TmFe4B (space group P6/mmm) by the Hubbard-I limit (on PBEsol, with multiplets scaled to measurement) → valence of the f ion in the Hubbard-I limit 3, energy to transfer an electron from the valence band to the f shell (Hubbard-I) 2.7 eV